We ran HSE06 on SnCeMg (I4/mmm, no. 139) ((100)-plane biaxial strain: +3%, cell clamped out of plane) and found that its electronic density of states near the Fermi level (within about 0.2 eV) is 0.327 states/eV per atom, its spin polarisation in the vicinity of the Fermi level is 15.43 %, its maximum spin magnetic moment on a single atom is 1.049 μ_B, its E_strain is 18.10 meV atom⁻¹ and its direction-averaged in-plane stress σ_ip (positive for tension) is 3.268 GPa. In the lab, unstrained SnCeMg (Pnma) shows an ordered moment of 1.45 μB (for Ce, 2 K, neutron powder diffraction). We ran r2SCAN+D3(BJ) on GaP (P42/mnm) and found that its computed E_gap is 1.46 eV. As measured, GaP (cubic, F-43m) has a band gap of 2.26 eV (300 K). We ran mBEEF on Ru3As7P5 (P1, no. 1) and found that its CBM effective mass is 0.42 m_0. When Zn3Se2Te (I-4m2) is calculated with PET-OMat-S+D3(BJ) (machine-learned potential), the lowest ω_opt(Γ) (< 0 if imaginary) is 49.53 cm⁻¹. We ran r2SCAN+D3(BJ) on HOF (P2_12_12_1, no. 19) (external pressure of 1 GPa) (remark: without LO-TO splitting) and found that its highest phonon wavenumber at q = 0 (without LO–TO splitting) is 3408 cm⁻¹. We ran PET-MAD-S 1.6+D3(BJ) (machine-learned potential) on BeZnPb2N4 (I-4) and found that its bulk modulus B is 138 GPa. We ran GGA-PBEsol on AlB3N4 (P-43m, no. 215) (remark: doubtful) and found that its thermodynamic Grüneisen parameter γ_th at 300 K is 0.938. We ran GGA-PBEsol on GdPd2In (Fm-3m) (+1% biaxial strain in the (001) plane) and found that its electronic density of states near the Fermi level (within about 0.2 eV) is 0.567 states/eV per atom, its ⟨v_F⟩ is 6.139 10⁵ m/s, its spin polarisation in the vicinity of the Fermi level is -1.78 %, its maximum spin magnetic moment on a single atom is 6.998 μ_B, its E_strain is 1.248 meV atom⁻¹ and its direction-averaged in-plane stress σ_ip (positive for tension) is 1.099 GPa. We ran GGA-PBEsol on PdV3 (Cmmm, no. 65) and found that its E_f is -0.12 eV/atom. We ran r²SCAN on BaO4IBr (Aea2) and found that its D_calc is 4.732 g/cm³, its mean distance to the closest neighbouring atom is 1.935 Å, its lattice constant a is 6.263 Å, its lattice parameter b is 6.474 Å, its unit-cell parameter c is 14.13 Å and its average bond length from Br to its 2 closest atoms is 1.729 Å. We ran r²SCAN on Ba4Hg (I4/m) (remark: without LO-TO splitting) and found that its highest phonon wavenumber at q = 0 (without LO–TO splitting) is 82 cm⁻¹. When Sc3GeTe2 (Immm) is calculated with GGA-PBEsol, the electronic density of states near the Fermi level (within about 0.2 eV) is 0.396 states/eV per atom, the VRH shear modulus G is 43.43 GPa, the Young's modulus E in the Hill approximation is 108.6 GPa, the VRH Poisson's ratio is 0.251, the polycrystalline longitudinal sound velocity is 4.852 km s⁻¹ and the transverse wave speed c_T in a polycrystalline solid is 2.800 km s⁻¹. When GaAlS5 (I-4, no. 82) is calculated with GGA-PBEsol, the mean atomic volume is 20.1 Å³ per atom. We ran GGA-PBEsol on MoP2 (C2/m) (+3% biaxial strain in the (001) plane, other dimensions held) (remark: without LO-TO splitting) and found that its highest phonon wavenumber at q = 0 (without LO–TO splitting) is 419 cm⁻¹. When CsKRb2Br4F4 (Amm2) is calculated with LDA, the E_f is -2.08 eV/atom. When Al3Ni5 (Cmmm, no. 65) ((010) biaxial strain, ε = +2%) is calculated with optB88-vdW, the computed E_gap is 0.00 eV.